Al₆N₅As (R3), substitutional Ge impurity at the As site (GeAs), site fraction 1/4; DFT (PBEsol); net spin moment of the cell 1 μB; largest spin moment on one atom 0.195 μB
Sn₂ZnO₃ (Pmmn); rVV10; mean electron mass 0.42 electron masses
Rb2MgHF3 (Immm), (100) surface, 8.1 Å film; HISS+SOC (remark: doubtful: it includes the strain energy of another functional's geometry); surface energy 0.3 J/m²
2H-WS₂, substitutional Mn impurity at the W site (MnW), site fraction 1/8; r2SCAN+D3(BJ); net spin moment of the cell 1 μB; largest spin moment on one atom 1.838 μB
CrSiTe₃ (R-3); DFT (LDA); largest spin moment on one atom 3.515 μB [measured: ordered moment = 2.8 μB (rhombohedral van der Waals layered, single crystal, for Cr, 2 K, isothermal magnetization)]
SiC₂N₄ (Pn-3m), substitutional Be impurity at the C site (BeC), site fraction 1/16; DFT (LDA) (remark: doubtful: it includes the strain energy of another functional's geometry); substitution energy 2.9 eV
(100) Hf₂Ni₂Au surface (P4/mbm), t_film = 3.5 Å; PET-OMat-S (machine-learned potential); surface energy 1.9 J/m²
ordered In₀.₆Ga₀.₄P (Imm2), neutral Cu interstitial (Cuᵢ), 30 atoms per supercell, pure elements as reference; DFT (r2SCAN); defect formation energy 2.1 eV
(110) TiV₂Mo surface (F-43m), t_film = 8.6 Å; DFT (PBEsol); density of states within about 0.2 eV of the Fermi level 1.488 states/eV per atom
ordered GaTe₀.₅Se₀.₃₇₅S₀.₁₂₅ (P1), substitutional Si impurity at the Ga site (SiGa) (site 3 of 8), site fraction 1/16; r2SCAN+D3(BJ) (remark: doubtful); net spin moment of the cell 0.333 μB; largest spin moment on one atom 0.045 μB
Ti₃Ir₂Ge₃ (P-62m); DFT (r2SCAN); lattice constant a 7.073 Å; lattice constant c 2.919 Å
Mg₂FeGa₃ (Cmcm); PET-OMat-S (machine-learned potential); bulk modulus 90 GPa